First-principles data

tetragonal rutile SnO2, (001) surface, 4.8 Å film by PBE0@PBE => computed direct band gap 2.992 eV; vs experiment: bulk SnO2 (rutile, P42/mnm): band gap 3.5 eV
rhombohedral Sb, point defect H_i^{0}, 32-atom cell by DFT (PBE) (remark: doubtful) => D(E) averaged from about 0.4 eV below to about 0.4 eV above EF 0.255 states/eV per atom
Ga4Te3Se [P3m1], neutral Te-on-Se antisite, 32-atom cell by HSE06@PBE (remark: doubtful) => computed largest spacing between adjacent energy levels near the Fermi level 0.816 eV
Ga6In2Te2SbSe5 [Cm], far pair by PBE+D3(BJ) => closest separation of the Sb atom pair 6.889 Å
Hf2SSe2Te [Pm], point defect Se_S^{0}, 24-atom cell, from the pure elements by PBE+D3(BJ) => energy of formation 0.52 eV
WC-type NbN [P-6m2] by DFT (PBEsol) => average volume per atom 10.6 Å^3/atom; vs experiment: volume 10.44 Å³/atom (diffraction)
ScBAs2 [Cm], point defect V_Sc^{0} (12-fold site), 36-atom cell, from the pure elements by r2SCAN meta-GGA (remark: doubtful: it includes the strain energy of another functional's geometry) => energy of formation 3.75 eV
gamma-CuI [F-43m], (110) surface, 19.0 Å film by r2SCAN meta-GGA => computed direct band gap 1.871 eV; vs experiment: bulk CuI (F-43m): band gap 3.0 eV (approximate)